First-principles data

Task: estimate the SevenNet-l3i5 (machine-learned potential) result for Mg4ZnSe5 [I4/m] (remark: without LO-TO splitting).
Answer: ω_max(Γ) 210 cm^-1

Q: What does PET-MAD-S 1.6 (machine-learned potential) give for In3Al2PAs4 [R3m]?
A: The wavenumber of the lowest-lying optical phonon at the Brillouin zone centre (negative if imaginary) is 35.24 cm^-1, the isotropic average of the lattice thermal conductivity tensor at 300 K is 20.32 W/mK, the 300 K lattice thermal conductivity (LTC) transverse to the c axis is 24.27 W/mK, the c-axis lattice thermal conductivity at 300 K is 12.43 W/mK and the average lattice thermal conductivity of the isotopically pure crystal at 300 K is 20.35 W/mK.

Task: estimate the MACE-MPA-0 (machine-learned potential) result for VCu [Pmma].
Answer: average volume per atom 12.6 Å^3/atom

Task: estimate the PET-OMAD-S (machine-learned potential) result for CuSbTe [Pnma].
Answer: bulk modulus 50 GPa

Q: What does GGA-PBEsol give for CaIn2Sn2 [P-3m1] (constrained to the CaIn2Ge2 lattice)?
A: The density of electronic states g(E) within roughly 0.2 eV on either side of the Fermi level is 0.176 states/eV per atom, the Drude ħω_p (rms average over x, y and z) is 3.342 eV, the ħω_p,ab is 3.680 eV, the free-carrier plasma energy in the c direction is 2.537 eV, the ρ0λ averaged over transport directions is 36.47 10⁻¹⁶ Ω m² and the bulk resistivity × MFP, basal plane is 30.60 10⁻¹⁶ Ω m².

Task: estimate the GGA-PBEsol result for Cd2Pt3Si [R-3m].
Answer: Hill shear modulus 62.36 GPa, Young's modulus (Voigt–Reuss–Hill average) 167.7 GPa, second-order elastic constant C11 275.2 GPa, second-order elastic constant C12 127.8 GPa, second-order elastic constant C13 123.6 GPa and second-order elastic constant C33 324.2 GPa

Task: estimate the revTPSS result for K2N3Br [P4/mbm].
Answer: electron effective mass 0.73 m_0

Task: estimate the TPSS result for RhAl3 [P63/mmc].
Answer: E_f -0.60 eV per atom

Task: estimate the PET-MAD-S 1.6 (machine-learned potential) result for Al7P2As3Sb2 [R3m] (-3% biaxial strain parallel to (10-10)).
Answer: wavenumber of the lowest-lying optical phonon at the Brillouin zone centre (negative if imaginary) 34.21 cm^-1

Task: estimate the rMS-RPBEl result for Ti2Pt2Cu2InAl [P-4m2].
Answer: E_f -0.66 eV per atom

Task: estimate the GGA-PBEsol result for Ga3AlAs4 [Amm2].
Answer: calculated smallest direct gap 0.644 eV
In the lab, Ga0.75Al0.25As (alloy, F-43m) shows a band gap of 1.81 eV (film, 300 K, direct, reflectivity).

Task: estimate the r²SCAN result for TiPtCuIn [F-43m] (remark: without LO-TO splitting).
Answer: ω_max(Γ) 199 cm^-1

Q: What does TASK give for Be3ZnSe4 [P-43m]?
A: The calculated Eg is 4.05 eV.

Q: What does r²SCAN+D3(BJ) give for Ba2LaO3F [P4/nmm]?
A: The average volume per atom is 20.5 Å^3/atom.

Q: What does PET-OMat-S (machine-learned potential) give for YPdP [P63/mmc]?
A: The bulk modulus is 113 GPa.

Task: estimate the TM result for WRu3 [Pmm2].
Answer: density of electronic states g(E) within roughly 0.2 eV on either side of the Fermi level 0.861 states/eV per atom and mean carrier speed at the Fermi energy 4.419 10⁵ m/s

Task: estimate the PET-MAD-S 1.6 (machine-learned potential) result for Ag2CdSiSe2Te2 [Fmm2].
Answer: average volume per atom 28.6 Å^3/atom

Task: estimate the r²SCAN result for HfVSi2O7 [C2] (pressurized to 3 GPa).
Answer: net magnetic moment μ 0.27 Bohr magnetons per atom

Task: estimate the GGA-PBEsol result for Sb2B3P4As [R3m].
Answer: average volume per atom 17.0 Å^3/atom

Q: What does GGA-PBEsol give for LiSrP [P4/nmm]?
A: The wavenumber of the lowest-lying optical phonon at the Brillouin zone centre (negative if imaginary) is 101.5 cm^-1.

Task: estimate the GGA-PBEsol result for Mg2Zn2S3Te [R3m] (remark: without LO-TO splitting).
Answer: ω_max(Γ) 390 cm^-1

Q: What does GGA-PBEsol give for Cs3RbAg2P2 [Pm]?
A: The E_f is -0.32 eV per atom.

Q: What does DD-PBE0+SOC give for LiAgGa2Se4 [I-42m]?
A: The calculated smallest direct gap is 1.619 eV.
In the lab, Li0.5Ag0.5GaSe2 (alloy, I-42d) shows a band gap of 2.2 eV.

Q: What does rVV10 give for KHI2 [C2/c]?
A: The E_f is -0.94 eV per atom.